Task: estimate the r²SCAN+rVV10 result for NaMgAlIrO6 in #146 (remark: the magnetic order is undecided).
Answer: net spin moment 0.0 μ_B/atom

Task: estimate the DFT-r2SCAN result for SrFeZnGeAs in #129.
Answer: net spin moment 0.0 μ_B/atom

Task: estimate the r²SCAN+rVV10 result for ScAlZrSe5 in #186.
Answer: net spin moment 0.0 μ_B/atom

Task: estimate the DFT-r2SCAN result for ScRhB in #63.
Answer: net spin moment 0.0 μ_B/atom

Task: estimate the r²SCAN+U result for Fe5In3O12 in P-31m.
Answer: net spin moment 0.1 μ_B/atom

Task: estimate the r²SCAN+rVV10 result for GdBi3O6 in #15.
Answer: net spin moment 0.0 μ_B/atom

Task: estimate the DFT-PBEsol result for Co3B2 in #58 (remark: the magnetic order is undecided).
Answer: net spin moment 0.3 μ_B/atom

Q: What does DFT-r2SCAN give for TiCrSn4 in #22?
A: The net spin moment is 0.0 μ_B/atom.

Task: estimate the DFT-r2SCAN result for Ti3NbFe8Sn4 in #221.
Answer: net spin moment 0.0 μ_B/atom

Task: estimate the r²SCAN+rVV10 result for Au4MoTe4 in #1.
Answer: net spin moment 0.0 μ_B/atom

Q: What does r²SCAN+rVV10 give for BiTa2S7 in #11?
A: The net spin moment is 0.0 μ_B/atom.

Q: What does DFT-r2SCAN give for BaAu3GaS4 in #61?
A: The net spin moment is 0.0 μ_B/atom.

Task: estimate the DFT-r2SCAN result for Zn2CrN3 in #36.
Answer: net spin moment 0.2 μ_B/atom

Q: What does r²SCAN+rVV10 give for NbVO5 in #62?
A: The net spin moment is 0.0 μ_B/atom.

Q: What does DFT-r2SCAN give for Sc3HfFe2Co2Sn4 in #6 (remark: the magnetic order is undecided)?
A: The net spin moment is 0.0 μ_B/atom.

Task: estimate the r²SCAN+rVV10 result for Mn2Au3Sb3 in #2.
Answer: net spin moment 0.0 μ_B/atom

Task: estimate the DFT-HSE06 result for La2CuTiO6 in #14.
Answer: net spin moment 0.0 μ_B/atom

Task: estimate the DFT-r2SCAN result for Zn2ZrO4 in Pnnm.
Answer: net spin moment 0.0 μ_B/atom

Q: What does DFT-r2SCAN give for WRe3C2 in #164?
A: The net spin moment is 0.0 μ_B/atom.

Task: estimate the DFT-r2SCAN result for Hf3W3Tc3Zn in #99.
Answer: net spin moment 0.0 μ_B/atom

Task: estimate the r²SCAN+rVV10 result for Pt2Ga2Te5 in #194.
Answer: net spin moment 0.0 μ_B/atom

Q: What does DFT-r2SCAN give for Sr2NiO4 in #227?
A: The net spin moment is 0.6 μ_B/atom.

Task: estimate the DFT-r2SCAN result for Sc3ZrO in Cm.
Answer: net spin moment 0.0 μ_B/atom

Q: What does DFT-HSE06 give for PbBe(CO3)2 in C2?
A: The net spin moment is 0.0 μ_B/atom.

Task: estimate the r²SCAN+rVV10 result for B2As in C2/m.
Answer: net spin moment 0.0 μ_B/atom

Task: estimate the r²SCAN+rVV10 result for Zr2P4O11F6 in #12.
Answer: net spin moment 0.0 μ_B/atom

Task: estimate the DFT-r2SCAN result for perovskite gadolinium nickelate in #62 (remark: the magnetic order is undecided).
Answer: net spin moment 1.6 μ_B/atom
In the lab, it shows a saturation moment per atom of 1.5 μB (powder, in a saturating field, 2 K, magnetization to 14 T).

Q: What does DFT-r2SCAN give for CoZnB in P6/mmm?
A: The net spin moment is 0.0 μ_B/atom.

Q: What does r²SCAN+rVV10 give for BiGaZrO5 in #5?
A: The net spin moment is 0.0 μ_B/atom.

Q: What does DFT-r2SCAN give for RbCeHgO3 in Cmmm?
A: The net spin moment is 0.0 μ_B/atom.

Task: estimate the DFT-r2SCAN result for MoSiC2 in #186.
Answer: net spin moment 0.0 μ_B/atom

Q: What does DFT-r2SCAN give for Zn4In2O6(O2) in #10?
A: The net spin moment is 0.0 μ_B/atom.